DFT results

A neutral Se vacancy (next to 4 Zn) in MgZn2Se3 (space group I-4m2) (30-atom cell) was studied in PBEsol, where its theoretical maximum bandgap in the neighbourhood of the Fermi energy equals 1.761 eV and its theoretical E_gap (HOMO-LUMO) equals 1.761 eV.
Within LC-ωPBE, V_Hf⁰ in Y₂HfO₅ (space group C2/c, No. 15) (32 atoms per supercell) (remark: doubtful: the cell, or its vacuum, may be too small for this result) is found to have a theoretical maximum bandgap in the neighbourhood of the Fermi energy of 7.875 eV, a theoretical E_gap (HOMO-LUMO) of 7.875 eV, a net spin magnetisation per cell of 2 μ_B and a largest local magnetic moment (spin contribution) of 0.849 μ_B.
Se_Te⁰ (site 1 of 4) in Pb₄Sn₄Se₃Te₅ (space group Cm, No. 8) (32 atoms per supercell) was studied in HSE06, where its theoretical maximum bandgap in the neighbourhood of the Fermi energy equals 0.645 eV and its theoretical E_gap (HOMO-LUMO) equals 0.645 eV.
Within r2SCAN+D4, MgCd₇O₈ (space group P3m1, No. 156) is found to have a theoretical maximum bandgap in the neighbourhood of the Fermi energy of 0.507 eV and a theoretical E_gap (HOMO-LUMO) of 0.507 eV.
As measured, undoped CdSnO3 (ilmenite, R-3) has a band gap of 3.07 eV. Within DD-PBE0, Ag_Sn in rhombohedral cadmium metastannate (25% Ag doping) is found to have a theoretical maximum bandgap in the neighbourhood of the Fermi energy of 2.021 eV, a theoretical E_gap (HOMO-LUMO) of 2.021 eV, a net spin magnetisation per cell of 1 μ_B and a largest local magnetic moment (spin contribution) of 0.265 μ_B.
BaUSi2O8 (space group Cmcm) was studied in HSE06, where its theoretical maximum bandgap in the neighbourhood of the Fermi energy equals 4.654 eV and its theoretical E_gap (HOMO-LUMO) equals 4.654 eV.
As measured, undoped BaS (rock salt, Fm-3m) has a band gap of 3.8 eV. Within evGW0@r2SCAN, Sᵢ⁰ in BaS (barium monosulfide) (space group R3̄m, No. 166) (32-atom supercell at +0.8% (111) epitaxial strain) is found to have a theoretical maximum bandgap in the neighbourhood of the Fermi energy of 3.104 eV and a theoretical E_gap (HOMO-LUMO) of 3.104 eV.
In the lab, In2Ga3N5 (alloy, P63mc) shows a band gap of 2.05 eV (film, optical transmission). In₂Ga₃N₅ (space group Imm2, No. 44) was studied in optPBE-vdW, where its theoretical maximum bandgap in the neighbourhood of the Fermi energy equals 0.614 eV and its theoretical E_gap (HOMO-LUMO) equals 0.614 eV.
Within HSE12, KAg2AlF6 (space group R-3) is found to have a theoretical maximum bandgap in the neighbourhood of the Fermi energy of 5.188 eV and a theoretical E_gap (HOMO-LUMO) of 5.188 eV.
SiSSe (space group C2/m, No. 12) was studied in evGW@r2SCAN, where its theoretical maximum bandgap in the neighbourhood of the Fermi energy equals 4.717 eV and its theoretical E_gap (HOMO-LUMO) equals 4.717 eV.
As measured, undoped HfO2 (phase not stated) has a band gap of 5.8 eV. Cu_Hf in OII-hafnium dioxide (25% Cu doping) was studied in HSE06, where its theoretical maximum bandgap in the neighbourhood of the Fermi energy equals 3.305 eV, its theoretical E_gap (HOMO-LUMO) equals 0.366 eV, its net spin magnetisation per cell equals 1 μ_B and its largest local magnetic moment (spin contribution) equals 0.664 μ_B.
Measurements on Ni2Mo3O8 (P63mc) find a band gap of 1.7 eV (polar hexagonal A2Mo3O8 (kamiokite type), single crystal, optical transmittance). Ni₂Mo₃O₈ (space group P6₃mc, No. 186) was studied in LDA+U (remark: doubtful), where its theoretical maximum bandgap in the neighbourhood of the Fermi energy equals 1.579 eV.
Within r2SCAN, Ti₂Pd₂AlSb (space group I4̄2d, No. 122) is found to have a theoretical maximum bandgap in the neighbourhood of the Fermi energy of 0.677 eV and a theoretical E_gap (HOMO-LUMO) of 0.677 eV.
ThNAt (space group P4/nmm, No. 129) was studied in HSE06+D3(BJ), where its theoretical maximum bandgap in the neighbourhood of the Fermi energy equals 3.373 eV and its theoretical E_gap (HOMO-LUMO) equals 3.373 eV.
Within r2SCAN, LiSbS₂ (space group R3̄, No. 148) is found to have a theoretical maximum bandgap in the neighbourhood of the Fermi energy of 1.558 eV and a theoretical E_gap (HOMO-LUMO) of 1.558 eV.
V_O⁰ (site 5 of 8) in Cd₄Sn₅GeO₁₆ (space group P1̄, No. 2) (26 atoms per supercell) was studied in r2SCAN+rVV10, where its theoretical maximum bandgap in the neighbourhood of the Fermi energy equals 1.284 eV and its theoretical E_gap (HOMO-LUMO) equals 1.284 eV.
CsH₄AlO₂F₄ (space group C2/c, No. 15) was studied in HSE06+SOC, where its theoretical maximum bandgap in the neighbourhood of the Fermi energy equals 8.568 eV and its theoretical E_gap (HOMO-LUMO) equals 8.568 eV.
Within BEEF-vdW, Hf_Zn⁰ in ZnHfN₂ (space group I4̄2d, No. 122) (32 atoms per supercell) (remark: doubtful: the moment doesn't fit the electron count, so bands are partly filled on this k-mesh) is found to have a theoretical maximum bandgap in the neighbourhood of the Fermi energy of 1.986 eV and a theoretical E_gap (HOMO-LUMO) of 0.000 eV.
Ni substituting for Ag (site 2 of 2) in Ag2GaBO4 (space group I-4) (12.5% Ni) was studied in r2SCANh, where its theoretical maximum bandgap in the neighbourhood of the Fermi energy equals 0.554 eV, its theoretical E_gap (HOMO-LUMO) equals 0.416 eV, its net spin magnetisation per cell equals 1.002 μ_B and its largest local magnetic moment (spin contribution) equals 1.049 μ_B.
Within HSE06, V_Se⁰ (site 2 of 2) in CsRbLi₂Se₂ (space group P4mm, No. 99) (48 atoms per supercell) is found to have a theoretical maximum bandgap in the neighbourhood of the Fermi energy of 2.156 eV and a theoretical E_gap (HOMO-LUMO) of 1.172 eV.
Within r2SCANh, V_Mg⁰ (site 2 of 2) in Mg₃GeSi₄N₈ (space group C2, No. 5) (32 atoms per supercell) is found to have a theoretical maximum bandgap in the neighbourhood of the Fermi energy of 1.826 eV and a theoretical E_gap (HOMO-LUMO) of 1.826 eV.
Within HLE16, a neutral N vacancy (site 1 of 8) in ScInAl6N8 (space group P3m1) (64-atom cell) is found to have a theoretical maximum bandgap in the neighbourhood of the Fermi energy of 1.546 eV and a theoretical E_gap (HOMO-LUMO) of 0.000 eV.
Cr_Sb (3-fold site) in Sb₂AsS₂ (space group C2/m, No. 12) (1 out of 12) was studied in r2SCAN+D3(BJ), where its theoretical maximum bandgap in the neighbourhood of the Fermi energy equals 0.385 eV and its theoretical E_gap (HOMO-LUMO) equals 0.385 eV.
In substituting for Hg in Cu2HgSiS4 (space group Pmn21) (1 in 4) was studied in HSE06, where its theoretical maximum bandgap in the neighbourhood of the Fermi energy equals 1.186 eV and its theoretical E_gap (HOMO-LUMO) equals 0.000 eV.
Within HSE06, cubic perovskite rubidium trifluorocadmate is found to have a theoretical maximum bandgap in the neighbourhood of the Fermi energy of 5.206 eV and a theoretical E_gap (HOMO-LUMO) of 5.206 eV.
Y_Sr (site 1 of 2) in Sr₂Ag₂SeTeF₂ (space group P4mm, No. 99) (1 out of 8) was studied in HSE06 (remark: doubtful: the k-mesh, or the interpolation on it, may be too coarse), where its theoretical maximum bandgap in the neighbourhood of the Fermi energy equals 1.685 eV.
A neutral Mo vacancy in Na4MoN2O2 (space group P-1) (36-atom cell) was studied in HSE06, where its theoretical maximum bandgap in the neighbourhood of the Fermi energy equals 2.857 eV and its theoretical E_gap (HOMO-LUMO) equals 2.857 eV.
cupric molybdate-III was studied in LC-ωPBE (remark: not the ground state), where its theoretical maximum bandgap in the neighbourhood of the Fermi energy equals 7.514 eV, its theoretical E_gap (HOMO-LUMO) equals 7.514 eV and its largest local magnetic moment (spin contribution) equals 0.772 μ_B.
Within PBEsol+D3(BJ), Bi_Se (site 3 of 4) in InGa₇Se₄S₄ (space group Pm, No. 6) (1 out of 8) is found to have a theoretical maximum bandgap in the neighbourhood of the Fermi energy of 0.655 eV and a theoretical E_gap (HOMO-LUMO) of 0.000 eV.
Na_Rb in perovskite RbUO₃ (1 out of 8) was studied in Hartree-Fock (remark: doubtful), where its theoretical maximum bandgap in the neighbourhood of the Fermi energy equals 13.81 eV.
V_P⁰ (4-fold site) in Na₃Ca₃InP₄ (space group P6₃mc, No. 186) (44 atoms per supercell) was studied in r2SCAN+D4 (remark: doubtful: the moment doesn't fit the electron count, so bands are partly filled on this k-mesh), where its theoretical maximum bandgap in the neighbourhood of the Fermi energy equals 1.391 eV and its theoretical E_gap (HOMO-LUMO) equals 0.000 eV.
Experimentally, In0.75Ga0.25P (P63mc) has a band gap of 1.6 eV (nanostructure, 10 K, photoluminescence assigned to band-to-band emission). In₃GaP₄ (space group Pm, No. 6) was studied in RS-DDH, where its theoretical maximum bandgap in the neighbourhood of the Fermi energy equals 1.304 eV and its theoretical E_gap (HOMO-LUMO) equals 1.304 eV.